DFT results

MgHf<sub>2</sub>N [No. 166], started as R-3m; MGGAC; D(E) averaged from about 0.2 eV below to about 0.2 eV above E<sub>F</sub>: 0.457 states/eV per atom; average v<sub>F</sub>: 4.193 10⁵ m/s
ZrTaFe<sub>2</sub>Ir<sub>2</sub>Ga<sub>2</sub> [No. 115]; r²SCAN; atomic volume: 14.5 Å^3/atom
Cs<sub>4</sub>NiO<sub>4</sub> [No. 12]; PBEsol; magnetic moment: 0.22 Bohr magnetons per atom
8H-SiC [P63mc], -0.8% biaxial strain in the (11-20) plane; HSE06; atomic volume: 10.1 Å^3/atom; vs expt.: unstrained SiC (8-layer polytype, P63mc): volume = 10.34 Å³/atom (diffraction)
CdSiN2 [I-42d], -2.4% biaxial strain in the (001) plane; HSE06+BSE; n<sub>BSE</sub>(589 nm): 2.361
CaLiBi [No. 194]; SevenNet-0 (machine-learned potential); bulk modulus: 24 GPa
K<sub>4</sub>Cu<sub>2</sub>PSb [No. 38]; r²SCAN; calculated band gap: 1.33 eV
La3YLu2O9 [P3m1], +1% uniaxial strain along [0001]; MACE-MPA-0 (machine-learned potential); E<sub>strain</sub>: 0.508 meV atom⁻¹; uniaxial normal stress (compression negative): 1.110 GPa
SSeTe2W2 [P3m1]; rev-vdW-DF2; Voigt–Reuss–Hill shear modulus: 35.73 GPa; polycrystalline Young's modulus (Hill): 85.53 GPa; elastic modulus C<sub>11</sub>: 171.6 GPa; elastic modulus C<sub>12</sub>: 31.85 GPa; elastic modulus C<sub>13</sub>: 11.28 GPa
ScGeNO<sub>2</sub> [No. 24], on the lattice of ScHfNO2; TM; electron effective mass m*: 0.39 mₑ
Ag<sub>2</sub>AlInSTe<sub>3</sub> [No. 1]; MACE-MPA-0 (machine-learned potential); formation enthalpy: -0.40 eV per atom
TiVO<sub>4</sub> [No. 26], +1.5% biaxial strain in the (001) plane, other dimensions held; MS2; magnetic moment: 0.17 Bohr magnetons per atom
Zr2PtCo [P21/m]; PBEsol; formation enthalpy: -0.72 eV per atom
Cs<sub>2</sub>HfBr<sub>5</sub>I [No. 107], +1% biaxial strain in the (110) plane; MACE-MPA-0+D3(BJ) (machine-learned potential); atomic volume: 37.8 Å^3/atom
RhPdIn<sub>2</sub> [No. 225]; PBEsol+DMFT; largest persistent d-electron local moment in the paramagnet: 0.087 μB; maximum equal-time d-shell moment: 1.106 μB; quasiparticle mass enhancement 1/Z: 1.076
TlGaSTe [No. 156], +3% biaxial strain in the (0001) plane, other dimensions held; HSE06+D3(BJ); D(E) averaged from about 0.2 eV below to about 0.2 eV above E<sub>F</sub>: 0.041 states/eV per atom
cadmium(II) telluride (CdTe) [No. 166]; HSE06+D3; a: 4.642 Å; lattice parameter c: 21.19 Å; volumetric mass density: 6.049 g cm⁻³; average nearest-neighbor distance: 2.826 Å; vs expt.: CdTe (F-43m): density = 5.84 g/cm³
C<sub>4</sub>H<sub>15</sub>B<sub>11</sub>Br<sub>6</sub>Ge [No. 2]; rVV10; atomic volume: 13.1 Å^3/atom
SiI<sub>3</sub>At [No. 31]; r²SCAN+D3(BJ); atomic volume: 44.5 Å^3/atom
Ca<sub>3</sub>P<sub>2</sub>O<sub>8</sub> [No. 64]; PET-OMat-S (machine-learned potential); atomic volume: 13.1 Å^3/atom; vs expt.: Ca3P2O8 (R-3m): volume = 11.42 Å³/atom (diffraction)
ZrAl$_4$GeS$_{10}$ [Amm2]; SevenNet-0 (machine-learned potential) (remark: without LO-TO splitting); highest Γ-point phonon frequency: 422 cm^-1
BaCuZn<sub>2</sub> [No. 63]; r²SCAN; reflectance at 589 nm: 60.35 %; n(589 nm): 1.597; optical extinction coefficient at a wavelength of 589 nm: 3.060; n(193 nm): 0.842; optical extinction coefficient at a wavelength of 193 nm: 1.441
silicon tetrahydride (SiH<sub>4</sub>) [No. 15], at 6 GPa; LDA; calculated E<sub>g</sub> (direct): 4.883 eV
MgCdBe2Te4 [P3m1]; HSE06; calculated band gap: 2.38 eV